Calculated properties

* In2SeS (space group R3m): SevenNet-l3i5+D3(BJ) (machine-learned potential) lowest zone-centre optic mode frequency (negative when imaginary) 32.04 cm⁻¹
* monoclinic Ti3CN2 (space group P2_1/m, monoclinic): PET-OMat-S (machine-learned potential) average volume per atom 9.8 Å3/atom
* trigonal NaK3S2O8 (space group P-3m1, trigonal), at 2.5 GPa: PBEsol (remark: doubtful) mh* (harmonic average over directions) 4.035 m0
* MoNbSe2Te2, two-dimensional crystal: PBE (remark: doubtful) electron work function 4.87 eV
* Ti4CN3 (space group Cmmm): PBE maximum first-shell bond length around carbon 2.125 Å
* Ti3C2Al (space group P63/mmc): PBE E_f -0.81 eV atom⁻¹
* orthorhombic TiSi2O6 (space group C222, orthorhombic), C222 order with 67% unlike pairs: HSE06 calculated VBM–CBM gap 5.80 eV
* tetragonal TiSiO4 (space group I-4, tetragonal): PBE bulk modulus K 104 GPa
* trigonal MoWSe3Te (space group P3m1, trigonal), -1.5% uniaxial strain along [11-20]: GW (G0W0 from PBE) (remark: doubtful) calculated min. direct gap 1.299 eV
* orthorhombic NiPdPtFe (space group Pmmm, orthorhombic), -3% biaxial strain in the (010) plane: PBEsol cell length a 3.511 Å, length of lattice vector b 3.916 Å, cell length c 3.693 Å, volumetric mass density 13.61 g cm⁻³, mean nearest-neighbour distance 2.548 Å, shortest Pt–X distance (X in the first shell) 2.548 Å
* monoclinic ordered Mg0.5Zn0.5O (space group Cm, monoclinic), +1% uniaxial strain along [100]: PBE calculated min. direct gap 1.893 eV [expt.: Mg0.5Zn0.5O (alloy, P63mc): band gap = 4.5 eV (film)]
* monoclinic ordered NbAs0.25P0.75 (space group C2, monoclinic), +2.25% biaxial strain in the (010) plane: PBEsol average volume per atom 16.3 Å3/atom
* tetragonal Ti3Sr2BaO9 (space group P4/mmm, tetragonal), -0.8% biaxial strain in the (001) plane: PBEsol energy relative to the unstrained structure 2.003 meV/atom, average in-plane stress (σxx + σyy)/2 (tensile > 0) -3.193 GPa
* orthorhombic Sn2TiGeO8 (space group Cmm2, orthorhombic): PBE mh* (harmonic average over directions) 1.606 m0
* tetragonal AlFeLa2O6 (space group I4/m, tetragonal): PBE (remark: doubtful: the run may have ended in a false, metastable or unconverged electronic or spin state) cell length a 5.430 Å, cell length c 7.757 Å, volumetric mass density 6.632 g cm⁻³, mean nearest-neighbour distance 2.038 Å, shortest Fe–X distance (X in the first shell) 1.968 Å, maximum first-shell bond length around iron 1.979 Å
* ilmenite-type SnCaO3: PBEsol (remark: doubtful: it includes the strain energy of another functional's geometry) E_f -2.41 eV atom⁻¹